[DFT (r2SCAN)] ordered Ga0.6Al0.4As0.6P0.4 (Cm), +0.75% shear strain between [001] and [010]: frequency of the lowest Γ-point optical mode (negative values denote imaginary frequencies) = 74.64 cm^-1
[SevenNet-l3i5 (machine-learned potential)] TaPt3 (Pm-3m): volume per atom = 16.0 Å³/atom [expt.: TaPt3 (Pmmn): volume = 15.39 Å³/atom (diffraction)]